Computed values

With LDA, we obtain for Cd₄SiGeO₈ in F4̄3m (at the lattice parameters of Zn₄SiGeO₈) a computed minimum direct band gap of 2.087 eV.

With LDA, we obtain for LiVTe₂ in P6₃/mmc ((0001) in-plane biaxial strain of +2%) a computed minimum direct band gap of 0.494 eV.

With HSE06, we obtain for InBP2 in R3m (+2.4% uniaxial strain along [1-100]) a computed minimum direct band gap of 0.727 eV.

Calculations on ZnMg₃S₃Se in R3m ((112̄0) in-plane biaxial strain of +0.5%) with HSE06 yield a computed minimum direct band gap of 3.265 eV.

With DD-r²SCANH, we obtain for MgZnO₂ in P3̄m1 a computed minimum direct band gap of 4.833 eV. Experimentally, MgZnO2 (alloy, P63mc) has a band gap of 4.5 eV (film).

With HISS, we obtain for Ga₄Sb₃P in P4̄3m (-4.5% uniaxial strain parallel to [111]) (remark: doubtful) a computed minimum direct band gap of 0.934 eV.

Calculations on Ag₃TaSe₂Te₂ in Cmm2 with HSE06 yield a computed minimum direct band gap of 2.533 eV and a direction-averaged hole mass mh (harmonic mean) of 0.505 m0.

Calculations on KNa2CuO2 in I4/mmm with LC-ωPBE yield a computed minimum direct band gap of 9.017 eV.

Calculations on Na₄OBrI in I4mm with TASK yield a computed minimum direct band gap of 4.629 eV.

With B1WC, we obtain for CaO in P63/mmc a computed minimum direct band gap of 4.934 eV. When CaO (Fm-3m) is measured, the smallest direct gap is 7.08 eV (assigned to Γ though others put the least direct gap at X, at an unstated temperature).

With LC-ωPBE, we obtain for K₂HgSnSe₄ in I4̄2m (P = 4 GPa) a computed minimum direct band gap of 7.238 eV.

Calculations on Bi₄SOSe₂Cl₄ in Cm (+4.5% uniaxial strain parallel to [001]) with HSE06+D3(BJ) yield a computed minimum direct band gap of 2.356 eV.

Calculations on As₂O₃ in P31c with mTASK yield a computed minimum direct band gap of 4.124 eV. When As2O3 (monoclinic, P21/c) is measured, the band gap is 4.0 eV.

Calculations on AgAsF₄ in P4/mmm with TPSSh yield a computed minimum direct band gap of 2.615 eV.

With HSE06, we obtain for Sc₂SSe₂ in Immm (P = 1 GPa) a computed minimum direct band gap of 1.872 eV.

With LDA, we obtain for InAl₃Sb₂As₂ in Cm ((010) in-plane biaxial strain of -0.8%) (remark: doubtful: the gap is so narrow that the bands may be crossed or inverted) a computed minimum direct band gap of 0.030 eV.

With HISS, we obtain for MgCdZn₂Se₄ in P4̄2m a computed minimum direct band gap of 2.777 eV.

Calculations on In₂Al₂PSb₃ in P4̄m2 with PBEsol+D3(BJ) yield a computed minimum direct band gap of 0.363 eV.

Calculations on RbCdBiBr₃Cl₃ in P1 with PBE0+SOC yield a computed minimum direct band gap of 4.140 eV.

With PBEsol+D3, we obtain for CsHgF in P4/nmm a computed minimum direct band gap of 1.474 eV.

Calculations on Na₃HF₂ in Immm (-1.6% uniaxial strain parallel to [001]) with N12-SX yield a computed minimum direct band gap of 7.090 eV.

Calculations on B3PAsSb in P3m1 (at 8 GPa) with evGW@r²SCAN yield a computed minimum direct band gap of 2.633 eV.

With PBEsol, we obtain for Cs₂PtH₄ in I4/mmm a computed minimum direct band gap of 2.715 eV.

Calculations on Sn₅SSe₃Te in R3m with GW (G0W0@r²SCAN) (remark: doubtful) yield a computed minimum direct band gap of 0.335 eV.